cesium molybdenum telluride CsMo₃Te₃ (space group P6₃/m) / DFT (PBEsol) / incompressibility: 27 GPa
RuNi₂Cu intermetallic (space group P4/mmm), (110) surface plane, t_film = 3.6 Å / MACE-MPA-0 (machine-learned potential) / surface energy σ: 2.04 J m-2
B3 magnesium selenide / BLYP / computed maximum gap around the Fermi energy: 2.791 eV / computed electronic gap between occupied and empty levels: 2.791 eV [observed: band gap 4.05 eV (zinc blende, 300 K)]
ScZr2Zn3 (space group P4/mmm), neutral Zn vacancy (next to 4 Sc and 4 Zr), 24-atom cell / DFT (r2SCAN) / average DOS within approximately ±0.4 eV of the Fermi level: 0.775 states/eV per atom
Al₂Ga₂B₃P₇ (space group Cm), neutral Ga-on-Al antisite defect (site 1 of 2), 42-atom host supercell, chemical potentials taken from the elemental phases / DFT (PBEsol) / E_form: 0.26 eV
Pd8Ga2Ge (space group Immm) / DFT (PBEsol) / average DOS within approximately ±0.4 eV of the Fermi level: 0.444 states/eV per atom
hexagonal LaH₃O₃ (0001) surface, t_film = 7.6 Å / MS1 / EA: 1.06 eV
cesium indium vanadium chloride CsInVCl₆ (space group P312) / GAM (remark: not the ground state) / maximum spin magnetic moment on a single atom: 2.670 μB
V2MoCr (space group Fm-3m), neutral V-on-Mo antisite, 32-atom cell, from the pure elements / DFT (PBEsol) / E_form: 0.17 eV
Cu₂SiTe₃ (space group Fdd2) / PET-OMat-S+D3(BJ) (machine-learned potential) / incompressibility: 59 GPa
Ta₅MoCo₄ intermetallic (space group P4/mmm) / BEEF-vdW / average DOS within approximately ±0.4 eV of the Fermi level: 1.139 states/eV per atom
SrRhZnIn intermetallic (space group R3m), (112̄0) surface plane, t_film = 4.4 Å / DFT (r2SCAN) / average DOS within approximately ±0.2 eV of the Fermi level: 0.615 states/eV per atom
titanium silver sulfide Ti₃Ag₃S₈ (space group R3̄m), neutral native Ti interstitial, 28-atom host supercell, chemical potentials taken from the elemental phases / r2SCAN+D3(BJ)-ATM (remark: doubtful: the cells may differ in a second way, such as a distortion that only some of them made, so their differences needn't come from the stated change) / E_form: -3.21 eV
CeCoC2 (space group Cc), (010) surface, 5.2 Å film / DFT (r2SCAN) / EA: 3.01 eV
SiTe (silicon monotelluride), Al-on-Si substitution in a sheet, sublattice concentration 1/18 / DFT (PBEsol) (remark: doubtful) / substitution energy E_sub: -0.32 eV
lead zinc telluride PbZnTe₂, two-dimensional (2D) nanosheet / PBEsol+D3 (remark: doubtful) / EA: 4.35 eV
SnAg₂BaS₂Se₂ (space group C2), Te-on-Se substitution, sublattice concentration 1/8 / DFT (PBEsol) / substitution energy E_sub: 0.57 eV
Fe₄PtPd intermetallic (space group F4̄3m), Cr-on-Fe substitution, sublattice concentration 1/16 / PBEsol+DMFT / largest paramagnetic-state d-shell local moment at long times: 2.088 μB / maximum equal-time d-shell moment: 2.501 μB
NaLi₂LaBi₂ intermetallic (space group C2/m) / optB88-vdW / computed maximum gap around the Fermi energy: 0.255 eV / computed electronic gap between occupied and empty levels: 0.255 eV
gallium scandium aluminum nitride GaSc₂Al₂N₅ (space group C2/m) / DFT (r2SCAN) / mass density: 4.798 g cm⁻³ / average nearest-neighbour interatomic distance: 2.083 Å / a: 5.291 Å / unit cell dimension b: 15.02 Å / length of lattice vector c: 5.290 Å / lattice angle β of the conventional cell: 110.9 °
thallium copper sulfide TlCuS (space group P4/nmm) / GW (G0W0 from PBEsol) / computed bandgap energy: 0.40 eV
nickel indium phosphide Ni₈In₂P (space group P4/mmm), Se-on-P substitution, sublattice concentration 1/4 / r2SCAN+rVV10+SOC / average DOS within approximately ±0.4 eV of the Fermi level: 0.754 states/eV per atom
CoPb₂TeO₆ (space group C2/m) / DFT (r2SCAN) / maximum spin magnetic moment on a single atom: 2.634 μB [observed: CoPb2TeO6 (P21/c): ordered moment 2.43 μB (for Co, at 5 K, by neutron diffraction, on a powder)]
VOF₂ (vanadium oxydifluoride) (space group Pnn2), Mn-on-vanadium substitution, sublattice concentration 1/8 / r2SCAN+rVV10 / net μ_spin per cell: 10 μB / maximum spin magnetic moment on a single atom: 3.351 μB
Rb₄OBr₂ (100) surface (space group I4/mmm), t_film = 5.4 Å / HSE03 / IP: 2.94 eV
MnCuRbTeS (space group C222₁) / DFT (r2SCAN) (remark: not the ground state; doubtful) / average electron effective mass: 1.20 m0
sodium chromium hydride Na₃CrH₆ (space group R3̄), Mn-on-Cr substitution, sublattice concentration 1/7 / hybrid DFT (HSE06) (remark: doubtful) / computed maximum gap around the Fermi energy: 2.683 eV
scandium vanadium boride ScVB₄ (space group P6/mmm), (112̄0) surface plane, t_film = 4.5 Å / DFT (PBEsol) / work function Φ: 4.59 eV
SrCa2Pd2 (space group P4/mbm) / TM (remark: doubtful) / average DOS within approximately ±0.2 eV of the Fermi level: 0.338 states/eV per atom
ordered Ta₅Ge₂.₅Si₀.₅ (space group F222), Zr-on-Ta substitution (4-fold site), sublattice concentration 1/20 / DFT (r2SCAN) / average DOS within approximately ±0.4 eV of the Fermi level: 0.318 states/eV per atom
Cu3Ga3Se2Te4 (space group C2), Ni substituting for Cu (site 3 of 3), 16.7% Ni / hybrid DFT (HSE06) / computed maximum gap around the Fermi energy: 1.117 eV / computed electronic gap between occupied and empty levels: 1.117 eV / net μ_spin per cell: 1 μB / maximum spin magnetic moment on a single atom: 0.953 μB
cesium ytterbium chloride Cs₂YbCl₄ (space group I4/mmm), neutral missing Cs atom, periodic cell with 35 atoms / DFT (PBEsol) / mean radial displacement of the defect's first coordination shell (positive outward): 0.174 Å / largest host-atom relaxation distance: 0.320 Å